Calculations on Sn₂SiGeO₈ in #1 (ε_biax = +1.6% in the (010) plane) with r2SCAN yield a volume of 19 Å³/atom.
Calculations on B2 cobalt monoaluminide (uniaxially strained by -1% along [111]) with EAM (force field) yield a volume of 11 Å³/atom.
Calculations on Sr₂HfTiO₆ in #123 (ε_biax = +1.5% in the (110) plane) with PET-OMAD-S (machine-learned potential) yield a volume of 13 Å³/atom.
Calculations on rock salt NaCl with RPBE yield a volume of 25 Å³/atom. Experimentally, NaCl (Fm-3m) has a volume of 22.43 Å³/atom (diffraction).
Calculations on CsPbBr₂I in #74 (Imma-ordered) with PET-OMat-S (machine-learned potential) yield a volume of 46 Å³/atom.
Calculations on TiOHCl in #25 (ε_biax = -0.8% in the (001) plane) with LDA (remark: doubtful) yield a volume of 11 Å³/atom.
With SevenNet-0 (machine-learned potential), we obtain for plumbous bromide in #136 a volume of 40 Å³/atom. As measured, PbBr2 (Pnma) has a volume of 30.32 Å³/atom (diffraction).
Calculations on ordered Ta₀.₅Nb₀.₅N in #174 (ε_biax = -1.5% in the (0001) plane) with PBEsol yield a volume of 11 Å³/atom.
With RPBE, we obtain for ordered Mg₀.₅Cd₀.₅S in #160 (ε_biax = +1% in the (0001) plane) a volume of 26 Å³/atom.
With PBE, we obtain for elemental tantalum in #229 a volume of 18 Å³/atom. In the lab, it shows a volume of 18.01 Å³/atom (diffraction).
Calculations on MoSeTe in #164 with LDA yield a volume of 22 Å³/atom.
With r2SCAN, we obtain for lanthanum hexaboride in #221 (uniaxially strained by +1.5% along [001]) a volume of 10 Å³/atom. Measurements on unstrained LaB6 (Pm-3m) find a volume of 10.26 Å³/atom (diffraction).